We ran DFT (r2SCAN) on trigonal rubidium hexafluorohafnate (P-3m1) and found that its density is 4.99 g/cm³, its energy above competing phases is -20 meV/atom and its cohesive energy is 5.16 eV/atom.
We ran r2SCANh on orthorhombic strontium azide (Fddd) and found that its volume is 14.9 Å³ per atom.
When Fe3Ni3Pt2 (Pmmm) is calculated with DFT (r2SCAN), the formation energy is -0.24 eV per atom.
When the orthorhombic neodymium chromite(100) surface is calculated with r2SCAN+U, the surface energy is 1.69 J/m².
When the (116) surface of Be2SnGeP4 (I-4) is calculated with r2SCAN+rVV10, the surface energy is 1.28 J/m².
We ran hybrid DFT (HSE06) on rhombohedral SnBi2S4 (R-3m) and found that its computed band gap is 1.03 eV. As measured, SnBi2S4 (hexagonal) has a band gap of 0.54 eV.
We ran DFT (r2SCAN) on cubic Ga2Zr6O (Fm-3m) and found that its volume is 18.9 Å³ per atom.
When NiCaSi2O6 clinopyroxene is calculated with r2SCAN+U (remark: without LO-TO splitting), the highest zone-center phonon is 1047 cm⁻¹.
We ran DFT (r2SCAN) on Ag_i in low-pressure magnesium boron nitride and found that its volume that one added Ag atom takes up is 12.3 Å³ and its change of the cell's net moment with one Ag atom added is 0.00 μB.
We ran r2SCAN+rVV10 on the cubic Ru2MgSb(331) surface (Fm-3m) and found that its work function is 4.25 eV.
We ran DFT (r2SCAN) on the tetragonal AuRu2Y3(001) surface (P4/mmm) and found that its work function is 4.13 eV.
We ran DFT (r2SCAN) on orthorhombic YLi5S4 (Immm) and found that its formation energy is -1.71 eV per atom.
When monoclinic BiAg2CsS3 (P2_1/c) is calculated with G0W0@r2SCAN (with r2SCAN's spin-orbit coupling added), the computed least direct gap by G0W0 with spin-orbit coupling is 1.45 eV and the computed excess of the least direct gap over the band gap by G0W0 with spin-orbit coupling is 0.11 eV.
We ran r2SCAN+rVV10 on cadmium telluride and found that its shear modulus is 14 GPa and its Young's modulus is 37 GPa. As measured, it has a shear modulus of 13.9 GPa (polycrystal) and a Young's modulus of 37 GPa (zincblende).
We ran DFT (r2SCAN) on Vac_O^{0} in cubic Mn7LaO12 (O-rich) and found that its formation energy is 4.05 eV.
We ran r2SCAN+rVV10 on the (110) surface of Bi3SbO7 (P-1) and found that its semilocal electron affinity is 1.87 eV and its semilocal ionisation energy is 4.73 eV.
We ran a search for surface states (r2SCAN+rVV10) on monoclinic Al2GaP3 (Cc) (remark: may differ on a face or cut of like energy) and found that its computed reach of empty surface states into the gap is 0.49 eV, its computed reach of filled surface states into the gap is 0.00 eV and its computed part of the gap that surface states fill is 0.49 eV.
We ran HSE06+D3 on PdAsSe (Pbcn) and found that its volume is 20.2 Å³ per atom. In the lab, PdAsSe (P213) shows a volume of 18.87 Å³/atom (diffraction).
We ran r2SCAN+rVV10 on tetragonal Ca2SrF6 (I4/mmm) and found that its volume is 14.1 Å³ per atom.
We ran DFT (r2SCAN) on hexagonal ordered YTe0.25Se0.75 (P6_3/mmc) and found that its volume is 25.2 Å³ per atom.
When Mg3RhIn (Cmcm) is calculated with DFT (r2SCAN), the shear modulus is 29 GPa and the Young's modulus is 75 GPa.
When Bi6TeO12 (R-3) is calculated with r2SCAN+rVV10, the formation energy is -1.34 eV per atom.
We ran hybrid DFT (HSE06) on monoclinic Ta32ZnCa7O88 (C2) and found that its computed band gap is 5.01 eV.
When GaGe2Sb (R3m) is calculated with r2SCAN+rVV10, the magnetic moment is 0.00 μB per atom.
When ullmannite-type IrBiSe is calculated with DFT (r2SCAN), the magnetic moment is 0.00 μB per atom.
When trigonal Zn2NiB3C16N16 (P3m1) is calculated with hybrid DFT (HSE06), the computed band gap is 2.91 eV.
When tetragonal ordered Mg0.75Zn0.25Te (I-42m) is calculated with DD-r2SCANH with spin-orbit coupling, the computed band gap is 3.36 eV.
We ran hybrid DFT (HSE06) on monoclinic Ta2Mg3O8 (C2/c) and found that its computed least direct gap is 6.31 eV, its density is 5.82 g/cm³ and its energy above competing phases is 38 meV/atom.
We ran DFT (r2SCAN) on orthorhombic AlRh2 (Pnma) and found that its density is 9.51 g/cm³, its energy above competing phases is 62 meV/atom, its cohesive energy is 5.54 eV/atom and its states at Fermi level is 0.57 per eV per atom.
When the B2 PdSc(110) surface is calculated with learned potential, on a structure that it relaxed and DFT didn't, the adsorption energy of O by a learned potential, on a structure that it relaxed and DFT didn't is -2.31 eV, the adsorption energy of OH by a learned potential, on a structure that it relaxed and DFT didn't is -2.16 eV and the adsorption energy of O less that of OH by a learned potential, on a structure that it relaxed and DFT didn't is -0.15 eV.
When sulvanite-type copper vanadium telluride is calculated with the study of doping limits (r2SCAN+rVV10, against HSE06's band edges), the n-type doping limit below the conduction-band bottom is -0.14 eV and the p-type doping limit above the valence-band top is -0.20 eV.
When monoclinic Rh3Te4 (C2/m) is calculated with DFT (r2SCAN), the computed band gap is 0.00 eV. In the lab, Rh3Te4 (C2/m) shows a band gap of 0 eV (Cr3S4 type, metallic, no gap).